Simulation summary

Calculations on YAlSc2In2N6 (C2) with PBEsol yield a m<sub>e</sub>* of 0.48 mₑ.
With MACE-MPA-0 (machine-learned potential), we obtain for the (001) surface plane of orthorhombic Pb<sub>3</sub>S<sub>2</sub>Se (Immm, #71) (thickness t = 6.3 Å) a surface energy γ of 0.49 J/m2.
Calculations on a sheet of CdCl2-type CoCl2 (R-3m) (3 layers) with LDA+U yield a net magnetization of 1.00 Bohr magnetons per atom.
With PBE+D3, we obtain for β-lithium aluminide a density of states N(E) averaged over approximately E<sub>F</sub> ± 0.4 eV of 0.174 states/eV per atom.
Calculations on tetragonal Sc<sub>2</sub>BiO<sub>4</sub>Cl (P4/mmm, #123) with MACE-MPA-0 (machine-learned potential) yield a formation energy from the elements of -2.63 eV/atom.
Calculations on a two-dimensional crystal of indium(III) bromide with HSEsol yield a theoretical E<sub>gap</sub> of 4.22 eV.
Calculations on the neutral scandium self-interstitial in rhombohedral scandium oxide (R-3c, #167) (40-atom cell, O-rich growth conditions) with MACE-MPA-0 (machine-learned potential) yield a defect formation enthalpy ΔH<sub>f</sub> of 10.05 eV.
Calculations on a (101) slab of cupric oxide (~8 Å thick) with PBEsol (remark: doubtful: the cells may be in different spin or electronic states, so their differences needn't come from the stated change) yield a work function φ of 5.43 eV.
Calculations on a sheet of ZnSn3O4 (I4mm) (3 layers) with PBE+D3(BJ)+U yield a m<sub>e</sub>* of 1.07 mₑ.
Calculations on orthorhombic WTiO<sub>4</sub> (Pmn2<sub>1</sub>, #31) with r2SCAN yield a density of states N(E) averaged over approximately E<sub>F</sub> ± 0.4 eV of 0.407 states/eV per atom.
Calculations on monoclinic ordered Hf<sub>0.25</sub>Ti<sub>0.75</sub>O<sub>2</sub> (Pm, #6) with PBE yield a mean atomic volume of 17.8 Å3/atom.
With r2SCAN+D3(BJ), we obtain for a two-dimensional crystal of monoclinic ordered W<sub>0.5</sub>Mo<sub>0.5</sub>Se<sub>2</sub> (C2/m, #12) (1L) a m<sub>e</sub>* of 0.43 mₑ.
With revPBE, we obtain for the (010) surface plane of orthorhombic ordered Hf<sub>0.5</sub>Zr<sub>0.5</sub>O<sub>2</sub> (Pmmn, #59) (thickness t = 5.4 Å) a theoretical E<sub>gap</sub> of 2.52 eV.
Calculations on tetragonal CoGa<sub>3</sub> (P4<sub>2</sub>/mnm, #136) with MACE-MPA-0 (machine-learned potential) yield a mean atomic volume of 15.7 Å3/atom. When it is measured, the volume is 15.60 Å³/atom (diffraction).
Calculations on the (100) surface plane of polar orthorhombic zirconia (thickness t = 7.9 Å) with SevenNet-l3i5+D3(BJ) (machine-learned potential) (remark: doubtful: the cells may differ in a second way, such as a distortion that only some of them made, so their differences needn't come from the stated change) yield a surface energy γ of 1.45 J/m2. In the lab, ZrO2 (monoclinic, P21/c) shows a mean surface energy of 1.9 J/m² (surface enthalpy, derived from calorimetric data).
With r2SCAN+rVV10, we obtain for the (100) surface of TiW2 (Fmmm) (6.3 Å film) a density of states N(E) averaged over approximately E<sub>F</sub> ± 0.2 eV of 1.210 states/eV per atom.
Calculations on a neutral vacant aluminum site (site 2 of 2) in tetragonal Al<sub>3</sub>BN<sub>4</sub> (P-42m, #111) (in-plane strain: +2.4% biaxial, plane: (001), cell size: 32 atoms, μ<sub>i</sub> = μ<sub>i</sub>(pure element)) with r2SCAN (remark: doubtful: it includes the strain energy of another functional's geometry) yield a defect formation enthalpy ΔH<sub>f</sub> of 7.59 eV.
With LDA, we obtain for the (10-10) surface plane of hexagonal gallium phosphide (thickness t = 13.3 Å) a theoretical E<sub>gap</sub> of 1.28 eV. Experiment gives GaP (P63mc) a band gap of 2.19 eV (nanostructure, film, 10 K, photoluminescence excitation).
With rev-vdW-DF2, we obtain for the (11-20) surface of MoSiC2 (P63mc) (4.7 Å film) a work function φ of 4.90 eV.
With PBE+D3(BJ), we obtain for a sheet of InGaSSe (P3m1) (2 layers) a nearest-neighbor distance averaged over all atoms of 2.513 Å, a separation of the outermost nuclei along the surface normal of 13.07 Å and an avg. interlayer spacing of 8.030 Å.
Calculations on the (110) surface plane of zinc-blende silicon carbide (d<sub>slab</sub> = 13.9 Å, hydrogen termination) with PBE yield an IP of 5.06 eV.
With PBE+D3(BJ), we obtain for the (001) surface plane of tetragonal zinc tin antimonide (P-4m2, #115) (thickness t = 18.8 Å) a work function φ of 4.34 eV.
With WC, we obtain for the (110) surface plane of zinc-blende gallium antimonide (thickness t = 8.6 Å) (remark: doubtful: it includes the strain energy of another functional's geometry) a surface energy γ of 0.55 J/m2.
With PBEsol, we obtain for the (11-20) surface plane of rhombohedral cadmium metagermanate (R-3c, #167) (thickness t = 7.9 Å) an IP of 6.63 eV.